Computed values

DFT-PBE run on zeta-Nb2O5, +0.8% strain applied along the [010] axis finished: mean electron effective mass = 1.18 electron masses [experiment: unstrained Nb2O5 (phase not stated): electron mass = 3 m_e (density-of-states)]
DFT-PBEsol run on ZnMgSi2O6 (R3), -3.6% strain along the [11-20] axis, no transverse cell relaxation finished: mean electron effective mass = 0.41 electron masses
PBEsol0 run on MoWS3Se (P3m1) finished: computed smallest direct gap = 2.987 eV
MACE-MPA-0 (machine-learned potential) run on Ga2In2SeTe3 (Fmm2), at 3 GPa finished: volume = 27.6 Å³ per atom
HSE06@PBE run on ordered W0.25Mo0.75S2 (Pmm2), +2.4% biaxial strain parallel to (010), zero out-of-plane strain finished: computed band gap = 1.11 eV
DFT-PBEsol run on zinc-blende AlP, keeping the GaP lattice finished: bulk modulus = 94 GPa [experiment: unstrained AlP (F-43m): bulk modulus = 95 GPa]
MACE-MPA-0 (machine-learned potential) run on FeCu (R-3m) finished: volume = 11.9 Å³ per atom
DFT-PBEsol run on NiRu (P4/mmm) finished: density of states within about 0.2 eV of the Fermi level = 1.366 states/eV per atom, mean Fermi velocity = 3.710 10⁵ m/s
PBE+D3 run on Zn2Cd3Sn3O8 (C2) finished: mean electron effective mass = 0.91 electron masses
DFT-PBE run on V6As5P (P-62m), at 6 GPa finished: density of states within about 0.4 eV of the Fermi level = 0.638 states/eV per atom
DFT-PBEsol run on monoclinic BaBiO3 (C2/m) finished: shortest distance from Bi to its first shell of neighbours = 2.141 Å, longest distance from Bi to its first shell of neighbours = 2.288 Å
DFT-PBE run on Nb2LiNaO6 (R3) finished: lattice constant a = 5.324 Å, lattice constant c = 15.11 Å, density = 4.185 g/cm³, mean distance to the nearest neighbour = 1.972 Å
rev-vdW-DF2 run on rhombohedral GeSe finished: volume = 23.1 Å³ per atom [experiment: GeSe (Pnma): volume = 22.91 Å³/atom (diffraction)]
DFT-PBEsol run on ordered Ga0.125Al0.875As (C2/m), -1.5% strain applied along the [100] axis finished: longest distance from Al to its first shell of neighbours = 2.950 Å, mean transverse strain = 0.403 %
DFT-PBEsol run on Pt2YSi2 (P4/nmm) finished: volume = 16.9 Å³ per atom
DFT-PBEsol run on Si3GeSn2 (Imm2) finished: density of states within about 0.2 eV of the Fermi level = 0.090 states/eV per atom
DFT-PBE run on Ti2SrBaO6 (Fm-3m), at 7.5 GPa finished: lattice constant a = 7.848 Å, density = 5.725 g/cm³, mean distance to the nearest neighbour = 2.125 Å
DFT-PBE run on Li6CTe (P-6m2) finished: density = 2.405 g/cm³, mean distance to the nearest neighbour = 2.253 Å, lattice constant a = 4.305 Å, lattice constant c = 7.799 Å, mean distance from the Li site to its first shell of neighbours = 2.608 Å
DFT-r2SCAN run on ordered Hf0.25Zr0.75C (Pm-3m) finished: volume = 12.9 Å³ per atom
DFT-PBEsol run on Hg2Pb2S3Se (P3m1), at 4.5 GPa finished: volume = 27.8 Å³ per atom
SCAN run on GaInCu2O4 (P-3m1) finished: mean electron effective mass = 0.47 electron masses
DFT (LDA) run on hexagonal Na3Sb finished: volume = 27.4 Å³ per atom [experiment: volume = 29.48 Å³/atom (diffraction)]
SevenNet-l3i5 (machine-learned potential) run on CuAlTe2 (I-42d), +1.2% uniaxial strain along [110] finished: lowest optical phonon at the zone centre (negative if imaginary) = 57.51 cm⁻¹
DFT-PBEsol run on MgZn4O5 (I-4m2), +3% biaxial strain in the (110) plane finished: lattice constant a = 3.208 Å, lattice constant c = 23.32 Å, density = 5.077 g/cm³, mean distance to the nearest neighbour = 1.981 Å, shortest distance from O to its first shell of neighbours = 1.975 Å, longest distance from O to its first shell of neighbours = 1.989 Å